First-principles data

When barium manganese fluoride (BaMnF$_{4}$) (Cmc2$_{1}$) is calculated with B3LYP, the computed band gap is 5.28 eV. When O6 Rb1 Te2 Y1 (Pnma) is calculated with B3LYP, the computed band gap is 5.04 eV. We ran HSE06 on CaMg2Bi2 (P-3m1) (on the r2SCAN+rVV10 structure) and found that its computed band gap is 1.12 eV. We ran PBE0 on Li2ZnGe (F-43m) and found that its computed band gap is 0.93 eV. As measured, LiNbO3 (R3c) has a band gap of 3.97 eV (optical absorption edge). We ran MS2 on ferroelectric LiNbO3 (R3c) and found that its computed band gap is 3.84 eV. When As1 H6 N1 O4 (I$\bar{4}$2d) is calculated with optB88-vdW, the computed band gap is 4.24 eV. As measured, BeAl2O4 (Pnma) has a band gap of 9.0 eV (single crystal, 300 K, estimate from VUV reflection and luminescence excitation spectra). When chrysoberyl (BeAl$_{2}$O$_{4}$) is calculated with PBE0, the computed band gap is 9.13 eV. In the lab, Li3N (P6/mmm) shows a band gap of 2.2 eV (300 K). We ran PBEsol on Li3N (P6/mmm) and found that its computed band gap is 1.09 eV. We ran DD-RSH-CAM with spin-orbit coupling on I1 S1 Sc1 (Pmmn) (based on the r²SCAN-rVV10 crystal structure) and found that its computed band gap is 3.17 eV. Measurements on GaS (P63/mmc) find a band gap of 2.5 eV. When beta-GaS (P6$_{3}$/mmc) (based on the r²SCAN-rVV10 crystal structure) is calculated with LAK, the computed band gap is 2.23 eV. As measured, InSb2Se4Br (C2/m) has a band gap of 1.35 eV (UV-vis diffuse reflectance). When InSb2Se4Br (C2/m) (on the r2SCAN+rVV10 structure) is calculated with PBEsol with ACBN0's U's, the computed band gap is 1.27 eV. When pseudo-hollandite TlCr$_{5}$Se$_{8}$ is calculated with optB88-vdW, the computed band gap is 0.46 eV. When Cl1 Mo1 Na3 O4 (P4/nmm) is calculated with RPBE, the computed band gap is 4.32 eV. Experiment gives PtSe2 (1T, P-3m1) a band gap of 0.62 eV (film, bilayer, scanning tunneling spectroscopy). We ran HSE06 with spin-orbit coupling on platinum selenide (PtSe$_{2}$) (P$\bar{3}$m1) (based on the r²SCAN-rVV10 crystal structure) and found that its computed band gap is 0.00 eV. When α-P$_{4}$S$_{3}$ (Pnma) is calculated with B3LYP (remark: it relaxed far from the starting structure), the computed band gap is 4.59 eV. When Cs3As (P63cm) is calculated with HSE06+D3, the computed band gap is 0.76 eV.